Relaxed structures from a DFT study of 2H-MoS2 (P63/mmc) with Te on 2.08% of the S sites (7.7×10²⁰ cm⁻³); bulk layered crystal, periodic array of neutral dopants, at the undoped r2SCAN+rVV10 lattice

They can include metastable forms, forms that only their symmetry keeps from distorting, and reference structures, such as a clean host or a free molecule. Many lattices were held, and may come from another functional.

A doped cell (24 Mo, 47 S and 1 Te atoms), relaxed in r2SCAN+rVV10 on the undoped crystal's lattice:
72
Lattice="0 10.9923 0 -9.5196 5.4962 0 0 0 12.4361" pbc="T T T"
S -3.177 3.662 1.527
S 0 3.661 1.526
S -7.932 6.408 1.526
S -4.757 6.407 1.529
S -1.587 6.411 1.529
S -6.343 9.158 1.527
S -3.175 9.154 1.529
S 0 9.152 1.527
S -7.932 11.907 1.529
S -4.762 11.903 1.529
S -1.587 11.904 1.526
S -6.344 14.65 1.529
Mo 0 1.828 3.085
Mo -4.761 4.577 3.089
Mo -1.591 4.579 3.082
Mo -6.342 7.326 3.083
Mo -3.173 7.324 3.09
Mo 0 7.323 3.089
Mo -7.929 10.075 3.082
Mo -4.758 10.073 3.089
Mo -1.587 10.067 3.082
Mo -6.346 12.82 3.089
Mo -3.178 12.822 3.082
Mo -7.932 15.563 3.082
S -3.174 3.661 4.646
S 0 3.673 4.63
S -7.922 6.402 4.63
S -4.76 6.409 4.647
S -1.587 6.407 4.647
S -6.345 9.157 4.646
S -3.172 9.156 4.647
S 0 9.155 4.645
S -7.932 11.903 4.647
S -4.759 11.905 4.647
S -1.597 11.898 4.631
S -6.347 14.652 4.647
Te -9.516 7.33 7.421
S -4.757 4.582 7.802
S -1.599 4.609 7.797
S -6.311 7.33 7.796
S -3.169 7.33 7.803
S -7.913 10.105 7.797
S -4.755 10.078 7.802
S -1.598 10.05 7.797
S -9.516 12.824 7.803
S -6.343 12.826 7.803
S -3.201 12.825 7.797
S -7.914 15.546 7.797
Mo -7.891 6.392 9.346
Mo -9.516 9.206 9.347
Mo -1.621 11.888 9.347
Mo -6.337 3.659 9.365
Mo -3.173 3.667 9.355
Mo -4.747 6.412 9.365
Mo -1.586 6.422 9.365
Mo -6.339 9.164 9.355
Mo -3.175 9.155 9.365
Mo -7.926 11.918 9.365
Mo -4.765 11.909 9.365
Mo -9.516 14.653 9.356
S -9.516 7.33 10.845
S -3.175 1.837 10.916
S -4.752 4.579 10.92
S -1.588 4.585 10.916
S -6.338 7.332 10.915
S -3.17 7.329 10.926
S -7.924 10.08 10.916
S -4.76 10.075 10.92
S -1.583 10.071 10.917
S -9.516 12.83 10.92
S -6.343 12.826 10.927
S -7.929 15.568 10.916
